Simulation summary

PBE gives tantalum tungsten chromium nitride (TaWCrN3) (space group P-6) an average DOS within approximately ±0.2 eV of the Fermi level of 0.397 states/eV per atom, a spin polarization near the Fermi level of 74.33 % and a max. atomic spin moment m_s of 2.426 μ_B. SevenNet-l3i5 (machine-learned potential) predicts that K2Ge2CS (space group P3m1) has a formation energy per atom of 0.04 eV per atom. PBEsol gives TiPt7Si5Ge3 (space group Pm) (+2.25% uniaxial strain along [100]) an average DOS within approximately ±0.4 eV of the Fermi level of 0.417 states/eV per atom, an energy difference ΔE with respect to the unstrained lattice of 2.990 meV atom⁻¹ and a stress along the uniaxial loading direction (positive for tension) of 2.799 GPa. PBEsol gives In2Al3As3Sb2 (space group R3m) a cell volume per atom of 27.4 Å^3/atom. PET-OMat-S (machine-learned potential) gives RuCuAl2 (space group Amm2) (-1% biaxial strain in the (001) plane) a cell volume per atom of 13.3 Å^3/atom. PBE predicts that GeSi2O6 (space group C2) has a cell volume per atom of 13.2 Å^3/atom. HSE06@PBE gives GeSi2C3 (space group P3m1) a theoretical band gap of 2.18 eV. PBE+D3(BJ) predicts that SbI3 (antimony(III) iodide) (space group P-31m) has a cell volume per atom of 40.5 Å^3/atom. Experimentally, SbI3 (R-3) has a volume of 42.20 Å³/atom (diffraction). PBE predicts that Pt4GeSi3 (space group Pmc21) (-1% uniaxial strain along [010]) has a cell volume per atom of 15.7 Å^3/atom. rigid-ion Morse (force field) predicts that SnGeSi2O8 (space group P1) (+1.6% uniaxial strain along [001]) has an energy difference ΔE with respect to the unstrained lattice of 1.951 meV atom⁻¹ and a stress along the uniaxial loading direction (positive for tension) of 2.198 GPa. PET-MAD-S 1.6 (machine-learned potential) gives Heusler TaRu2Al a bulk modulus B of 218 GPa. LDA gives CdAg2Sn intermetallic (space group Fm-3m) an average DOS within approximately ±0.2 eV of the Fermi level of 0.315 states/eV per atom and a mean Fermi velocity ⟨v_F⟩ of 10.97 10⁵ m/s. SevenNet-l3i5 (machine-learned potential) gives Ag2CuSn intermetallic (space group Pmm2) a modulus of rigidity (Hill average) of 13.31 GPa and a Young's modulus (Voigt–Reuss–Hill average) of 37.99 GPa. PBEsol gives Y2Ni8GaAl intermetallic (space group Cmmm) an average DOS within approximately ±0.4 eV of the Fermi level of 0.666 states/eV per atom. PBE predicts that MgCd2ZnTe4 (space group Cm) (-1% biaxial strain in the (001) plane) has an energy difference ΔE with respect to the unstrained lattice of 1.234 meV atom⁻¹ and a mean in-plane stress σ_∥ (positive = tensile) of -0.537 GPa. PBEsol gives Hf2Ag (space group Fmmm) an average DOS within approximately ±0.4 eV of the Fermi level of 0.495 states/eV per atom.